DFT results

According to r2SCAN+rVV10, MoS6TiV (space group P3m1, trigonal) (on the lattice of WTiMoS6) has a spin polarization ratio near the Fermi energy of -21.57 % and a largest local spin magnetic moment μ_spin of 0.996 μ_B.
According to LDA+U, ilmenite nickel titanium trioxide (space group R-3, rhombohedral) (+2% uniaxial strain along [0001]) has a total magnetic moment per atom of 0.40 μ_B/atom. Measurements on unstrained NiTiO3 (R-3) find a saturation moment per atom of 0.446 μB (in a saturating field, 1.5 K, pulsed-field magnetisation).
At the HSE level, Ba2O6SnTa (space group P4/mmm, tetragonal) shows a DOS near EF (about ±0.2 eV) of 0.076 states/eV per atom, a G_Hill of 81.74 GPa, a polycrystalline Young's modulus (Hill) of 200.8 GPa, a C11 of 296.4 GPa, a C12 of 82.51 GPa and a C13 of 56.32 GPa.
At the DFT-LDA level, Al2C3Hf2 (space group C2/m, monoclinic) (remark: doubtful: it includes the strain energy of another functional's geometry) shows a ΔHf of -0.42 eV atom⁻¹.
According to HSE, Al6Ga2Mn (space group P-62c, hexagonal) has a calculated E_gap of 0.00 eV.
According to r²SCAN, NiPt2W3 (space group P4/mmm, tetragonal) has a D_calc of 19.05 g/cm³, a mean nearest-neighbour distance of 2.662 Å, a cell length a of 2.701 Å, a c-axis lattice parameter of 11.95 Å and a ⟨d⟩ from the Pt site to its 12 NNs of 2.788 Å.
According to PBEsol+SOC, CoFeGa2Hf2Ir2 (space group P-4m2, tetragonal) has a calculated E_gap of 0.00 eV.
At the HISS level, CuNiP2Sr2 (space group P-6m2, hexagonal) shows a calculated E_gap of 0.00 eV.